{"compound": "In1 Pd6 V1", "space_group": "P4/mmm", "method": "DFT-HSE06", "remark": "doubtful", "ΔE_f [eV atom⁻¹]": -0.57}
{"compound": "As4 C5", "space_group": "R3c", "method": "r²SCAN+D3(BJ)", "remark": "doubtful: the cell is unstable against strain in DFT", "Voigt–Reuss–Hill shear modulus [GPa]": 3.88, "E_Hill [GPa]": 9.87, "elastic modulus C11 [GPa]": 10.90, "elastic modulus C12 [GPa]": 6.17, "elastic modulus C13 [GPa]": 3.09, "elastic modulus C33 [GPa]": 18.33}
{"compound": "Sc2CoAlGe", "space_group": "C2/m", "method": "DFT-HSE06", "ΔE_f [eV atom⁻¹]": -0.59}
{"compound": "Br2 Cl1 Rb3", "space_group": "P-3m1", "method": "DFT-HSE06", "calculated E_g [eV]": 5.48}
{"compound": "Ba1 Ni2 Si1", "space_group": "Pmmn", "method": "MACE-MPA-0 (machine-learned potential)", "atomic volume [Å3/atom]": 20.4}
{"compound": "Hf2 Re1 S3 Se3", "space_group": "Cm", "system": "-0.5% isotropic strain within the (001) plane", "method": "r²SCAN+D3(BJ)", "largest S–ligand distance in the first coordination shell [angstrom]": 2.603, "strain component in the direction normal to (001) [%]": 0.186}
{"compound": "Cd1 Se4 Ti1 Zn1", "space_group": "I-4", "method": "TPSS", "calculated E_g [eV]": 1.25}
{"compound": "Y4Ag3Zn", "space_group": "P4/mmm", "method": "DFT (LDA)", "remark": "doubtful: it includes the strain energy of another functional's geometry", "ΔE_f [eV atom⁻¹]": -0.34}
{"compound": "omega-Ti", "system": "under uniaxial strain of +0.5% in the [0001] direction", "experimental value": "unstrained Ti (P63/mmc): volume = 17.66 Å³/atom (diffraction)", "method": "rMS-RPBEl", "atomic volume [Å3/atom]": 17.3}
{"compound": "S1 Se1 W1", "space_group": "P-6m2", "system": "ordering with P-6m2 symmetry, 7% of pairs unlike", "method": "rev-vdW-DF2", "atomic volume [Å3/atom]": 19.2}
{"compound": "Pb4 Pt1 S2 Se3", "space_group": "R3m", "method": "PET-OMat-S (machine-learned potential)", "atomic volume [Å3/atom]": 25.8}
{"compound": "C1 Sn1", "space_group": "P-6m2", "method": "TM", "remark": "doubtful: it includes the strain energy of another functional's geometry", "ΔE_f [eV atom⁻¹]": 1.39}